As measured, GdPd3 (Pm-3m) has a saturation moment per atom of 1.75 μB (cubic AuCu3 type, 1.8 K, isothermal magnetisation). Within r²SCAN, GdPd3 in Pm-3m (remark: the magnetic order is undecided) is found to have a magnetic moment of 1.8 μB per atom.
BaInAlTe4 in I222 was studied in r²SCAN, where its magnetic moment equals 0.0 μB per atom.
2H-BaCoO3 in P63/mmc was studied in r²SCAN (remark: the magnetic order is undecided), where its magnetic moment equals 0.2 μB per atom.
Within r2SCAN+rVV10, Ta2NiS5 in Cmcm is found to have a magnetic moment of 0.0 μB per atom.
K3Ni2O4 in Cmcm was studied in r2SCAN+U (remark: the magnetic order is undecided), where its magnetic moment equals 0.1 μB per atom.
Within r²SCAN, Ca2GaSn in Amm2 is found to have a magnetic moment of 0.0 μB per atom.
Hf2SiAsTe2 in P-4m2 was studied in r2SCAN+D4, where its magnetic moment equals 0.0 μB per atom.
Pt6Cu5As in C2/m was studied in r²SCAN, where its magnetic moment equals 0.0 μB per atom.
Within vdW-DF-cx, Sn2Sb2Te5 in P-3m1 is found to have a magnetic moment of 0.0 μB per atom.
K2MoF5 in C2/c was studied in r2SCAN+U, where its magnetic moment equals 0.0 μB per atom.
Li4V5O10 in P1 was studied in r2SCAN+U, where its magnetic moment equals 0.0 μB per atom.
Within HSE06, Ca7MgGe16O40 in P1 is found to have a magnetic moment of 0.0 μB per atom.
Within HSE06, CaBeO2 in I-42d is found to have a magnetic moment of 0.0 μB per atom.
Within r2SCAN+rVV10, RbCu2In9 in P6/mmm is found to have a magnetic moment of 0.0 μB per atom.
Sc15IrC8 in P3m1 was studied in r²SCAN (remark: the magnetic order is undecided), where its magnetic moment equals 0.0 μB per atom.
Within r²SCAN, Ag16Mg7CdGe8O32 in I-4 is found to have a magnetic moment of 0.0 μB per atom.
Sc16Cu32Ga15P in Im-3m was studied in r²SCAN, where its magnetic moment equals 0.0 μB per atom.
Mg8PbGe7As12P4 in P1 was studied in r2SCANh, where its magnetic moment equals 0.0 μB per atom.
Cu23SnO24 in P-1 was studied in r2SCAN+U, where its magnetic moment equals 0.0 μB per atom.
Within HSE06, ZnAs2 in P43212 is found to have a magnetic moment of 0.0 μB per atom.
Within r2SCAN+rVV10, LiPr2(CN2)2F3 in C2/c (remark: 4f moments left out) is found to have a magnetic moment of 0.0 μB per atom.
Within optB88-vdW, SbTeSe4 in P2/m is found to have a magnetic moment of 0.0 μB per atom.
YNi3P2 in C2/m was studied in r²SCAN, where its magnetic moment equals 0.0 μB per atom.
Within OFR2, Mn3FeCo4 in P4/mmm is found to have a magnetic moment of 2.1 μB per atom.
Within r²SCAN, AuScW2O8 in P2/c is found to have a magnetic moment of 0.0 μB per atom.
Within r²SCAN, La35LuMo6O72 in P1 is found to have a magnetic moment of 0.0 μB per atom.
Within r2SCANh, CuGeAsTe in R3m is found to have a magnetic moment of 0.0 μB per atom.
SrCa2O3 in P-3m1 was studied in r²SCAN, where its magnetic moment equals 0.0 μB per atom.
SnGe4O9 in C2 was studied in r²SCAN, where its magnetic moment equals 0.0 μB per atom.
Within r²SCAN, HfPd6Ge in P4/mmm is found to have a magnetic moment of 0.0 μB per atom.
Yb2AlSi2 in P4/mbm was studied in r²SCAN, where its magnetic moment equals 0.0 μB per atom.
HoRhSn in P-62m was studied in r²SCAN (remark: 4f moments left out), where its magnetic moment equals 0.0 μB per atom.